First-principles data

Q: What does HSE06 hybrid DFT give for NiMnSb2O8 [Cmmm, orthorhombic]?
A: The largest spin moment on one atom is 2.979 μB.

Task: estimate the BEEF-vdW result for RhCo4 [I4/m, tetragonal] (remark: doubtful: it includes the strain energy of another functional's geometry).
Answer: formation energy 0.06 eV per atom

Task: estimate the AM05 result for MnIr2 [C2/m] (remark: not the ground state; doubtful).
Answer: density of states within about 0.2 eV of the Fermi level 0.960 states/eV per atom

Q: What does HSE06 hybrid DFT give for IrGe [P63/mmc]?
A: The bulk modulus is 213 GPa.

Q: What does HSE06 hybrid DFT give for CoPtAl2 [P2_1, monoclinic] ([100] axis strained uniaxially by +0.75%)?
A: The density of states within about 0.2 eV of the Fermi level is 0.168 states/eV per atom, the spin polarisation near the Fermi level is -42.15 % and the largest spin moment on one atom is 1.535 μB.

Q: What does mBEEF give for Cr3S4 [R-3, rhombohedral] (8 GPa)?
A: The density of states within about 0.4 eV of the Fermi level is 0.549 states/eV per atom.

Q: What does GGA-PBEsol give for In2GaAlAs4 [R3m, rhombohedral]?
A: The formation energy is -0.26 eV per atom.

Task: estimate the OFR2 result for Ta2Se3 [P2_1/m, monoclinic] (+1.5% strain along [100], no Poisson relaxation).
Answer: density of states within about 0.2 eV of the Fermi level 0.428 states/eV per atom

Q: What does BEEF-vdW give for Ag2P2S7 [C2/m, monoclinic]?
A: The density of states within about 0.4 eV of the Fermi level is 0.572 states/eV per atom.

Q: What does rev-vdW-DF2 give for GeSn3S6Te2 [P3m1, trigonal] (+2.25% shear deformation between [11-20] and [1-100])?
A: The theoretical band gap is 0.00 eV.

Task: estimate the r2SCAN meta-GGA result for HfPtNi4 [F-43m] (+2.25% shear strain between [001] and [110]).
Answer: mean distance to the nearest neighbour 2.476 Å, shortest distance from Hf to its first shell of neighbours 2.754 Å and longest distance from Hf to its first shell of neighbours 2.928 Å

Task: estimate the MS-B86bl result for BaHTeI [P6_3mc, hexagonal].
Answer: volume 41.6 Å³ per atom

Q: What does r2SCAN meta-GGA give for TiAlBr6 [R-3, rhombohedral]?
A: The spin polarisation near the Fermi level is 100 % and the largest spin moment on one atom is 0.930 μB.

Task: estimate the HSE06 hybrid DFT result for InPbBi [Pnma, orthorhombic].
Answer: theoretical band gap 0.00 eV

Q: What does TM give for cubic lanthanum iron oxide (remark: doubtful)?
A: The formation energy is -2.53 eV per atom.
Measurements on LaFeO3 (Pnma) find a formation enthalpy of -1374 kJ/mol (298 K).

Q: What does MS2 give for PbSrInSbO6 [F-43m, cubic]?
A: The electron effective mass is 0.25 electron masses.